First-principles data

PET-OMAD-S (machine-learned potential) run on HfZr3Se4H8 [R3m] finished: elastic constant C44 = 76.39 GPa, highest zone-centre vibration of the computed cell = 1407 cm⁻¹, energy of mixing from HfSeH2 and ZrSeH2 in the R3m structure = 0.004 meV/atom, Poisson's ratio (Hill average) = 0.214, longitudinal speed of sound in a polycrystal = 6.075 km/s, transverse speed of sound in a polycrystal = 3.664 km/s
vdW-DF2 run on Hf2ZrAgN [P4/mmm], neutral Ag vacancy, 30-atom cell finished: density of states within about 0.4 eV of the Fermi level = 0.784 states/eV per atom
PET-OMAD-S (machine-learned potential) run on trigonal As2In6N3P [P31m, No. 157] finished: shear modulus (Hill average) = 27.48 GPa, Young's modulus (Hill average) = 73.82 GPa, elastic constant C11 = 115.2 GPa, elastic constant C12 = 56.02 GPa, elastic constant C13 = 53.19 GPa, elastic constant C33 = 157.0 GPa
vdW-DF2 run on monoclinic MoNb2S8Ta [Cm, No. 8], neutral tantalum-on-niobium antisite defect (site 2 of 2), 24 atoms per supercell finished: density of states within about 0.4 eV of the Fermi level = 0.588 states/eV per atom
LDA run on Zr2NbAg, (110) film, about 7 Å thick finished: density of states within about 0.2 eV of the Fermi level = 1.385 states/eV per atom
r²SCAN+rVV10 run on NbMo3S3Se5 [Cm], neutral S vacancy (next to 3 Mo), 24-atom cell finished: density of states within about 0.4 eV of the Fermi level = 0.355 states/eV per atom
HISS run on orthorhombic Al8CuRu3(0 1 0) surface [Immm, No. 71], 8.3-Å-thick slab (remark: doubtful: it includes the strain energy of another functional's geometry) finished: surface energy = 1.76 J/m²
PET-MAD-S 1.6 (machine-learned potential) run on orthorhombic GeLa2Rh [Amm2, No. 38], neutral rhodium vacancy defect, 24-atom cell, μ_i = μ_i(pure element) finished: formation energy = 1.52 eV
HSE06 run on tetragonal Ba5Ga(1 1 0) surface [P4/mmm, No. 123], 8.8-Å-thick slab (remark: doubtful: it includes the strain energy of another functional's geometry) finished: surface energy = 0.32 J/m²
HSE06 run on tetragonal AlCaGa3 [I4mm, No. 107] finished: density of states within about 0.2 eV of the Fermi level = 0.164 states/eV per atom
PET-OMat-S (machine-learned potential) run on orthorhombic Ga5LaNi2 [Immm, No. 71] finished: elastic Debye temperature = 315.0 K
HSE06 run on orthorhombic cesium tribromide (CsBr3) [Pnma, No. 62], selenium substituting for bromine (4-fold site), substitution level 1/24 finished: lattice constant b = 6.834 Å, lattice constant c = 9.872 Å
HSE06 run on Ge2Si3C3 [Pm] finished: computed band gap = 0.00 eV
PBEsol run on Fe2Pd8Sb [C2/m], (100) surface, 20.0 Å film finished: magnetic moment = 0.73 μB per atom
r2SCAN run on tetragonal Au4SnY [P4/mmm, No. 123] finished: lattice constant a = 3.707 Å, lattice constant c = 8.964 Å, density = 13.42 g/cm³, mean distance to the nearest neighbour = 2.976 Å, shortest distance between two atoms = 2.969 Å
r²SCAN+rVV10 run on triclinic As2P3SSc6 [P-1, No. 2] finished: density of states within about 0.4 eV of the Fermi level = 0.197 states/eV per atom
HSE06+BSE run on CsKNH5 [Cm] finished: binding energy of the lowest direct exciton = 1.185 eV, energy of the lowest bright exciton = 3.439 eV, refractive index at 589 nm with excitons = 1.949
PBEsol run on trigonal F6InNaTi [P312, No. 149], chlorine substituting for fluorine, substitution level 1/18 finished: substitution energy = 2.15 eV
r²SCAN+SOC run on trigonal BaGe2YZn2 [P-3m1, No. 164] (remark: doubtful: it includes the strain energy of another functional's geometry) finished: formation energy = -0.66 eV per atom
HSE06 run on orthorhombic IrSiTi [Pnma, No. 62] finished: volume = 14.3 Å³ per atom
r2SCAN run on CrB-type YSi [Cmcm], (001) surface, 17.1 Å film finished: density of states within about 0.2 eV of the Fermi level = 0.525 states/eV per atom
TM run on tetragonal AgCr4MnSe8 [I-4m2, No. 119], bromine substituting for selenium (next to 3 Cr and 1 Mn), substitution level 1/16 (remark: doubtful) finished: density of states within about 0.4 eV of the Fermi level = 0.321 states/eV per atom, spin polarisation near the Fermi level = 51.68 %, net spin moment of the cell = 23.4 μB, largest spin moment on one atom = 4.218 μB
r²SCAN+D3(BJ) run on trigonal Pt2S3Se3Zr [P3m1, No. 156], tellurium substituting for selenium (site 2 of 3), substitution level 1/12 finished: substitution energy = 0.30 eV
r2SCAN run on trigonal CuScY [P31m, No. 157], neutral copper vacancy defect (3-fold site), 27-atom cell, μ_i = μ_i(pure element) finished: formation energy = 1.11 eV
r²SCAN+SOC run on monoclinic GaPRb(0 1 0) surface [C2/m, No. 12], 4.0-Å-thick slab finished: surface energy = 0.35 J/m²
N12-SX run on orthorhombic BCuSe2(0 1 0) surface [Pna2_1, No. 33], 11.0-Å-thick slab finished: ionization energy = 5.54 eV
r2SCAN run on hexagonal NiPt5(10-10) surface [P-62m, No. 189], 8.1-Å-thick slab (remark: doubtful) finished: work function = 5.15 eV
SCAN+rVV10 run on hexagonal Ge4HfNi6 [P-6m2, No. 187] finished: density of states within about 0.4 eV of the Fermi level = 0.486 states/eV per atom
GAM run on trigonal MoRh2Ti3(10-10) surface [P-3m1, No. 164], 7.5-Å-thick slab finished: work function = 3.49 eV
LDA run on hexagonal zinc telluride [P6_3mc, No. 186], tantalum substituting for zinc, substitution level 1/18 (remark: doubtful: the moment doesn't fit the electron count, so bands are partly filled on this k-mesh) finished: computed widest gap near the Fermi level = 0.950 eV, computed gap between filled and empty levels = 0.000 eV; vs experiment: ZnTe (P63mc): band gap 2.3 eV (nanostructure, micro-photoluminescence of single nanowires at room temperature)
PBEsol run on tetragonal FS2SnSr [P4/nmm, No. 129], neutral tin vacancy defect, 40-atom cell, μ_i = μ_i(pure element) (remark: doubtful) finished: formation energy = 2.54 eV
mBJ run on triclinic Ge3N4O2Si [P1, No. 1], neutral nitrogen vacancy defect (site 4 of 4), 30 atoms per supercell finished: net spin moment of the cell = 1 μB, largest spin moment on one atom = 0.274 μB